Calculated properties

formula, space group, system, functional, remark, highest Γ-point phonon frequency [cm⁻¹], measured
tetragonal CaCuTeF, "P4/nmm, no. 129", "(001) biaxial strain, ε = -0.75%", PBEsol+SOC, without LO-TO splitting, 292, -
tetragonal SrAu2MgSn, "I-4m2, no. 119", -, PET-MAD-S 1.6 (machine-learned potential), without LO-TO splitting, 222, -
VNIBr3, P-1, on the lattice of VNICl3, PET-MAD-S 1.6+D3(BJ) (machine-learned potential), without LO-TO splitting, 1059, -
monoclinic AgHfVO5, "C2/c, no. 15", -, HISS, without LO-TO splitting, 977, -
CuSnF6, P-1, -4.5% uniaxial strain along [010], DFT-r2SCAN, without LO-TO splitting, 611, -
tetragonal Hg3Zn4S7, "I-4m2, no. 119", -, Stillinger-Weber (force field), without LO-TO splitting, 450, -
monoclinic PbGe2Si5, "Cm, no. 8", keeping the Sn2PbSi5 lattice, DFT-r2SCAN, without LO-TO splitting, 432, -
InGaTe, P3m1, -, PET-OMAD-S (machine-learned potential), without LO-TO splitting, 135, -
γ′-GaSe, R-3m, -, r²SCAN+D3(BJ), without LO-TO splitting, 311, "GaSe (R-3m): highest zone-centre phonon 308 cm⁻¹ (film, 75 nm, Raman)"
rock salt scandium monosulfide, "Fm-3m, no. 225", uniaxial strain ε = +3.6% along [110], AM05, without LO-TO splitting, 326, -
rhombohedral Ba2GaAl, "R3m, no. 160", -, DFT-HSE06, without LO-TO splitting, 300, -
cubic NbTa2, "Fd-3m, no. 227", -, DFT-HSE06, without LO-TO splitting, 269, -
tetragonal Ta3W2Ru, "P4/mmm, no. 123", -, DFT-PBEsol, without LO-TO splitting, 218, -
triclinic In4S2Te3Se, "P1, no. 1", "(010) biaxial strain, ε = -2%", DFT-PBEsol, without LO-TO splitting, 325, -
monoclinic Cd2HgZnS4, "Cm, no. 8", -, Stillinger-Weber (force field), without LO-TO splitting, 427, -
rhombohedral Sc4In2AlN7, "R3m, no. 160", -, DFT-r2SCAN, without LO-TO splitting, 684, -